DFT results

Calculations on Sr2FeWO6 (SFWO) (Fm-3m) with PBEsol yield a formation energy of -2.47 eV/atom. Calculations on PbSnTe2 (R-3m) with MS2 yield a volume of 32.1 Å³/atom. With PW91, we obtain for In3GaPAs3 (R3m) (-1.5% uniaxial strain along [11-20]) an energy relative to the unstrained cell of 1.383 meV/atom and a uniaxial stress, positive in tension of -1.105 GPa. With r²SCAN, we obtain for Ti3VSi2Ge2 (Pmmm) (at 4 GPa) a volume of 14.4 Å³/atom. Calculations on Te6O11Br2 (Cmcm) with PBE yield a hole mass (harmonic mean over directions) of 1.219 m_e. With Stillinger-Weber (force field), we obtain for zinc-blende ZnS (F-43m) a volume of 19.7 Å³/atom. When it is measured, the volume is 19.09 Å³/atom (diffraction). Calculations on beta-cobalt metal (no spin) with PBEsol (remark: doubtful) yield an energy relative to the ferromagnetic start of 129.4 meV per Co atom. With PET-OMat-S (machine-learned potential), we obtain for PtCrO2 (C2/m) (remark: doubtful) an elastic Debye temperature of 426.1 K.